InNdNi in P-62m, #189
functional: r2SCAN
remark: 4f levels left out
computed band-gap energy: 0.0 eV

Co2Er2Tl in Cmmm, #65
functional: r2SCAN
remark: 4f levels left out
computed band-gap energy: 0.0 eV

FORh in Pmn21, #31
functional: HSE06
computed band-gap energy: 2.1 eV

BeSiAs2 in Pmc21
functional: HSE06
computed band-gap energy: 1.2 eV

BO3Tl in C2/c, #15
functional: r2SCAN+rVV10
computed band-gap energy: 1.5 eV

BrN2Nd3Se in Pnma, #62
functional: HSE06
remark: 4f levels left out
computed band-gap energy: 1.9 eV

rocksalt calcium polonide
functional: HSE06
computed band-gap energy: 2.1 eV

InP2S6Sc in P-3, #147
functional: HSE06+D3
computed band-gap energy: 2.5 eV

ClFN2Zr2 in P-3m1, #164
functional: HSE06+D3
computed band-gap energy: 3.0 eV

TaReSi3 in P4/nmm
functional: r2SCAN
computed band-gap energy: 0.0 eV

lithium permanganate (LiMnO4) in Cmcm, #63
functional: HSE06
computed band-gap energy: 2.6 eV

BaBeSi in P63/mmc, #194
functional: HSE06
computed band-gap energy: 0.0 eV

As2Ga4Se3 in Imm2, #44
functional: r2SCAN+rVV10
computed band-gap energy: 1.0 eV

LiCl·H2O in Pmma, #51
functional: r2SCAN
computed band-gap energy: 6.1 eV

IInO6Zn in P312, #149
functional: HSE06
computed band-gap energy: 2.4 eV

MgPdAs in Pnma
functional: PBE
computed band-gap energy: 0.0 eV

O5Pb2W in C2/m, #12
functional: HSE06
computed band-gap energy: 4.0 eV
lab value: band gap 3.9 eV (powder, UV/Vis reflectance absorption edge)

BCuPt3 in Pm-3m, #221
functional: r2SCAN
computed band-gap energy: 0.0 eV

sinhalite (AlBMgO4), start: r²SCAN
functional: GW (G0W0 from r2SCAN)
computed band-gap energy: 9.9 eV

WSeBr in R3m
functional: HSE06
computed band-gap energy: 1.5 eV

zinc oxide (ZnO) in R3m, #160
functional: HSE06
computed band-gap energy: 2.5 eV
lab value: ZnO (phase not stated): band gap 3.35 eV (bulk literature value)

ErIn5Rh in P4/mmm, #123
functional: r2SCAN
remark: 4f levels left out
computed band-gap energy: 0.0 eV

Ba2ErO6Sb in Fm-3m, #225
functional: HSE06
remark: 4f levels left out
computed band-gap energy: 5.8 eV

BiO5PPb in P-1, #2
functional: DD-r2SCANH with spin-orbit coupling
computed band-gap energy: 5.3 eV

skippenite (Bi2TeSe2) in R-3m
functional: HSE06+D3
computed band-gap energy: 1.0 eV
lab value: Bi2TeSe2 (alloy, R-3m): band gap 0.25 eV (ARPES at 10-80 K)

As2EuTl2 in R-3m, #166
functional: r2SCAN+rVV10
computed band-gap energy: 0.0 eV

cubic Laves phase Rh2Sm
functional: r2SCAN
remark: 4f levels left out
computed band-gap energy: 0.0 eV

Li2O2Sr in P-3m1, #164
functional: evGW0
computed band-gap energy: 7.2 eV

Sc2CI2 in R-3m
functional: HSE06
computed band-gap energy: 0.8 eV

IrSeI in F-43m
functional: HSE06+D3
computed band-gap energy: 2.1 eV

LiCaPtBi in F-43m
functional: r2SCAN
computed band-gap energy: 0.0 eV

As4BrNaO6 in R3m, #160
functional: HSE06
computed band-gap energy: 4.3 eV